## 15R-ZnS (R3m), -4.5% uniaxial strain along [1-100]
r²SCAN results
atomic volume: 19 Å3/atom
measured: unstrained ZnS (15-layer polytype, R3m): volume 19.85 Å³/atom (diffraction)

## Zr2GaSb3 (No. 115)
r²SCAN results
atomic volume: 23 Å3/atom

## CoNi3Cu2 (No. 156)
HSEsol results
atomic volume: 11 Å3/atom

## TeSe2 (No. 5)
r2SCAN+D3(BJ) results
atomic volume: 29 Å3/atom

## AgPt2Zn (No. 119)
rev-vdW-DF2 results
density of states within about 0.2 eV of the Fermi energy: 0.558 states/eV per atom
average band velocity magnitude at EF: 4.563 10⁵ m/s

## MoRh2Al (No. 123)
PET-OMAD-S (machine-learned potential) results
formation enthalpy: -0.6 eV per atom

## Rb5CuO2Te (P4/mmm)
r²SCAN results
softest optical mode frequency at q = 0 (negative if unstable): 46.00 cm⁻¹

## LiBiOSe (P4/nmm), -0.75% biaxial strain in the (001) plane
r2SCAN+D3(BJ) results
calculated minimum direct energy gap: 1.909 eV

## TiZr2Si2 (No. 127)
BLYP results
atomic volume: 18 Å3/atom

## Ca2Sn3Al (No. 8)
r²SCAN results
atomic volume: 27 Å3/atom

## LiZrRhGe (No. 216)
PBEsol results
atomic volume: 15 Å3/atom

## LaBrI2 (No. 63)
r2SCAN+D4 results
average electron effective mass: 2.31 m₀

## Ag2PbO2 (No. 15), -1.2% equibiaxial strain in (010)
HSE06 results
calculated minimum direct energy gap: 2.686 eV

## TiV4W (No. 216), +1% equibiaxial strain in (001)
SevenNet-l3i5 (machine-learned potential) results
softest optical mode frequency at q = 0 (negative if unstable): 100.8 cm⁻¹

## RbSbTe2 (No. 160)
r²SCAN results
mass density: 5.072 g/cm3
mean distance to the closest neighbouring atom: 3.249 angstrom
a-axis lattice constant: 4.502 angstrom
unit cell dimension c: 25.87 angstrom
average of the 6 shortest interatomic distances from the Rb site: 3.680 angstrom

## AlSbO4 (P21/c), on the lattice of ScSbO4
PBEsol results
remark: without LO-TO splitting
top zone-centre optical mode: 655 cm⁻¹

## VWRhPt (No. 47)
MACE-MPA-0 (machine-learned potential) results
atomic volume: 15 Å3/atom

## Ti6HfNb2In3 (Cmmm)
r²SCAN results
density of states within about 0.4 eV of the Fermi energy: 1.089 states/eV per atom

## TiNi2Pt2 (No. 12)
SevenNet-l3i5 (machine-learned potential) results
B0: 213 GPa

## Ca2PbSnO6 (No. 14)
PBEsol results
formation enthalpy: -2.1 eV per atom

## ScHfN (No. 187)
PET-OMAD-S (machine-learned potential) results
formation enthalpy: -1.4 eV per atom

## BaCaY4O8 (F-43m)
r2SCAN+D3(BJ) results
total (electronic + ionic) dielectric constant: 13

## AlInN2 (No. 26)
PBEsol results
speed of sound (shear waves, polycrystal): 3.797 km/s
elastic-constant Debye temperature TD: 540.0 K

## MnFe2 (No. 63), +2.4% equibiaxial strain in (100)
r²SCAN results
density of states within about 0.2 eV of the Fermi energy: 1.218 states/eV per atom
E_strain: 21.94 meV/atom
mean in-plane normal stress in the tension-positive convention: 14.05 GPa